Simulation summary

## Ag2 Cu2 In2 Ti1 Zr1 (space group P-4m2), fixed ZrTiPd2Cu2In2 cell
vdW-DF3-opt2 results
electronic DOS in a window of about ±0.2 eV centered on the Fermi energy: 0.451 states/eV per atom

## C1 N1 Nb1 Ti1 (space group R-3m)
PBEsol results
electronic DOS in a window of about ±0.2 eV centered on the Fermi energy: 0.349 states/eV per atom
modulus of rigidity (Hill average): 198.9 GPa
Hill Young's modulus E_H: 487.9 GPa
elastic constant C11: 559.4 GPa
elastic constant C12: 156.7 GPa
elastic constant C13: 180.8 GPa
observed: C1 N1 Nb1 Ti1 (alloy, Fm-3m): Young's modulus 460 GPa (sound velocity)

## N2 Zr3 (space group R-3m), at p = 4.5 GPa
AM05 results
remark: doubtful: the average over energy may be far from the value at the Fermi level itself, and can even change the other way
electronic DOS in a window of about ±0.2 eV centered on the Fermi energy: 0.540 states/eV per atom

## N2 Sr1 (space group C2/c)
r2SCAN-L results
electronic DOS in a window of about ±0.2 eV centered on the Fermi energy: 0.496 states/eV per atom

## Cr3N2 (space group R-3m), -0.8% uniaxial strain along [1-100]
PBEsol results
electronic DOS in a window of about ±0.2 eV centered on the Fermi energy: 0.734 states/eV per atom
strain energy: 0.845 meV atom⁻¹
axial stress under uniaxial loading (tensile positive): -4.194 GPa

## η-AuSn4 (space group Ccce), biaxial ε_∥ = -1.6%, (010) plane
r2SCAN-L results
electronic DOS in a window of about ±0.2 eV centered on the Fermi energy: 0.436 states/eV per atom

## Al1 O6 Ru1 Sr2 (space group Fm-3m), biaxial ε_∥ = +1%, (001) plane
LDA results
remark: not the ground state
electronic DOS in a window of about ±0.2 eV centered on the Fermi energy: 0.493 states/eV per atom
degree of spin polarisation around E_F: -2.12 %
maximum local spin moment: 1.056 μ_B

## Fe4 Hf1 Ru1 (space group F-43m)
HSE06 results
electronic DOS in a window of about ±0.2 eV centered on the Fermi energy: 0.242 states/eV per atom
degree of spin polarisation around E_F: 41.20 %
modulus of rigidity (Hill average): 90.32 GPa
Hill Young's modulus E_H: 230.1 GPa
elastic constant C11: 294.6 GPa
elastic constant C12: 106.9 GPa

## Nb2 Ta4 W3 (space group P-3m1)
optB88-vdW results
electronic DOS in a window of about ±0.2 eV centered on the Fermi energy: 0.936 states/eV per atom

## Cu4 Pt1 Ti1 (space group F-43m)
r2SCAN+SOC results
electronic DOS in a window of about ±0.2 eV centered on the Fermi energy: 0.355 states/eV per atom

## Au1 Pd2 V1 (space group P4/mmm), +1.5% axial strain in the [100] direction
PBEsol results
electronic DOS in a window of about ±0.2 eV centered on the Fermi energy: 0.854 states/eV per atom
average v_F: 4.176 10⁵ m/s
strain energy: 2.493 meV atom⁻¹
axial stress under uniaxial loading (tensile positive): 3.374 GPa

## Au2 Ca1 Sn2 (space group I4/mmm)
OFR2 results
electronic DOS in a window of about ±0.2 eV centered on the Fermi energy: 0.331 states/eV per atom